Lattice constant a, by material and method

### EuPd3B (Pm-3m)
| source | value | notes |
|---|---|---|
| PBEsol | 4.295 Å | calculated |
| lab | 4.196 Å | diffraction |

### MnBi (P63/mmc)
| source | value | notes |
|---|---|---|
| PBE | 4.305 Å | calculated |
| PBEsol | 4.222 Å | calculated |
| LDA | 4.138 Å | calculated |
| lab | 4.28 Å | NiAs type |
| lab | 4.29 Å | hP4 |
| lab | 4.3 Å | NiAs type |

### Zr2N2Se (P63/mmc)
| source | value | notes |
|---|---|---|
| r2SCAN | 3.654 Å | calculated |
| HSE06 | 3.638 Å | calculated |
| lab | 3.64 Å | - |

### cubic Rb2KGaF6
| source | value | notes |
|---|---|---|
| PBE | 8.965 Å | calculated |
| HSE06 | 8.885 Å | calculated |
| PBEsol | 8.817 Å | calculated |
| lab | 8.807 Å | cubic Fm-3m |

### half-Heusler CdCuSb
| source | value | notes |
|---|---|---|
| PBEsol | 6.254 Å | calculated |
| PBE | 6.375 Å | calculated |
| r2SCAN | 6.31 Å | calculated |
| lab | 6.275 Å | cubic |
| lab | 6.262 Å | cubic fluorite-like |

### alpha′-CoFe
| source | value | notes |
|---|---|---|
| r2SCAN | 2.838 Å | calculated |
| PBEsol | 2.801 Å | calculated |
| PBE | 2.842 Å | calculated |
| lab | 2.86 Å | wairauite |
| lab | 2.857 Å | CsCl type |
| lab | 2.856 Å | wairauite |
| lab | 2.855 Å | CsCl type (B2) |

### α-Hg
| source | value | notes |
|---|---|---|
| PBEsol | 3.201 Å | calculated |
| lab | 3.463 Å | solid mercury, hexagonal axes, below melting point |
| lab | 3.464 Å | solid, below -39 C |
| lab | 3.457 Å | rhombohedral |
| lab | 3.47 Å | hR1, hexagonal axes |

### SrAg2Ge2 (I4/mmm)
| source | value | notes |
|---|---|---|
| r2SCAN | 4.458 Å | calculated |
| PBEsol | 4.419 Å | calculated |
| lab | 4.45 Å | ThCr2Si2 type |

### α-Zn3P2 (P42/nmc)
| source | value | notes |
|---|---|---|
| BLYP | 8.308 Å | calculated |
| vdW-DF-cx | 8.025 Å | calculated |
| PBEsol | 7.986 Å | calculated |
| r2SCAN | 8.034 Å | calculated |
| PBE | 8.121 Å | calculated |
| PBE0 | 8.087 Å | calculated |
| HSE06 | 8.094 Å | calculated |
| LDA | 7.889 Å | calculated |
| lab | 8.113 Å | tetragonal |
| lab | 8.097 Å | tetragonal |

### BBr3 (P63/m)
| source | value | notes |
|---|---|---|
| r2SCAN | 9.292 Å | calculated |
| HSE06+D3 | 6.669 Å | calculated |
| lab | 6.43 Å | diffraction |

### Cs2PtF6 (Fm-3m)
| source | value | notes |
|---|---|---|
| HSE06 | 9.171 Å | calculated |
| r2SCAN | 9.011 Å | calculated |
| PBEsol | 8.969 Å | calculated |
| lab | 9.055 Å | X-ray powder diffraction |

### Ba3CaTa2O9 (P-3m1)
| source | value | notes |
|---|---|---|
| PBEsol | 5.894 Å | calculated |
| r2SCAN | 5.908 Å | calculated |
| HSE06 | 5.901 Å | calculated |
| lab | 5.903 Å | powder, time-of-flight neutron diffraction |

### B2 LuAg
| source | value | notes |
|---|---|---|
| PBE | 3.562 Å | calculated |
| PBEsol | 3.504 Å | calculated |
| lab | 3.54 Å | CsCl type, 298 K |

### LaCoNb2O7Cl (P4/mmm)
| source | value | notes |
|---|---|---|
| r2SCAN | 3.857 Å | calculated |
| lab | 3.908 Å | 295 K, powder X-ray diffraction |

### BaCdAsF (P4/nmm)
| source | value | notes |
|---|---|---|
| LDA | 4.333 Å | calculated |
| PBEsol | 4.379 Å | calculated |
| PBE | 4.454 Å | calculated |
| r2SCAN | 4.427 Å | calculated |
| lab | 4.401 Å | powder |

### UFeGa5 (P4/mmm)
| source | value | notes |
|---|---|---|
| PBEsol | 4.2 Å | calculated |
| lab | 4.261 Å | HoGa5Co type |